Computed values

With rev-vdW-DF2, we obtain for rhombohedral Sr$_{3}$Bi$_{2}$Se$_{6}$ [R-3m, No. 166] (uniaxial strain ∥ [1-100]: -1.2%) a V/N of 29.7 A^3/atom. Calculations on hexagonal HfPo [P6$_{3}$/mmc, No. 194] with OFR2 yield a V/N of 24.6 A^3/atom. Experiment gives it a volume of 23.95 Å³/atom (diffraction). With PET-MAD-S 1.6+D3(BJ) (machine-learned potential), we obtain for trigonal HgB$_{2}$C$_{8}$N$_{8}$ [P-3m1, No. 164] (P = 1 GPa) a V/N of 15.8 A^3/atom. Calculations on hexagonal Ti$_{3}$Ni$_{2}$In$_{3}$ [P-62m, No. 189] with DFT (r2SCAN) yield a V/N of 16.8 A^3/atom. With SevenNet-0 (machine-learned potential), we obtain for rhombohedral LiTiPb$_{2}$O$_{6}$ [R3, No. 146] (uniaxial strain ∥ [1-100]: -1.5%) a V/N of 12.9 A^3/atom. Calculations on 2H-AlN with MEAM (force field) yield a V/N of 10.4 A^3/atom. Experimentally, it has a volume of 10.43 Å³/atom (diffraction). With DFT (r2SCAN), we obtain for trigonal NiPd$_{3}$InBi [P3m1, No. 156] a V/N of 17.0 A^3/atom. Calculations on GaBN2 [P-6m2] (at 3 GPa) with r2SCAN+D4 yield a V/N of 11.6 A^3/atom. With DFT (PBEsol), we obtain for Pb10SSeTe8 [C2/m] a V/N of 32.0 A^3/atom. Calculations on wurtzite-stannite Cu$_{2}$FeSiSe$_{4}$ with DFT (PBEsol) (remark: not the ground state) yield a V/N of 20.5 A^3/atom. With PET-OMat-S (machine-learned potential), we obtain for monoclinic Pb$_{4}$CdTe$_{5}$ [C2/m, No. 12] a V/N of 34.1 A^3/atom. Calculations on hexagonal Mo$_{4}$AlGeC$_{2}$ [P-6m2, No. 187] (+1.2% equibiaxial strain in (10-10)) with HSEsol yield a V/N of 13.1 A^3/atom.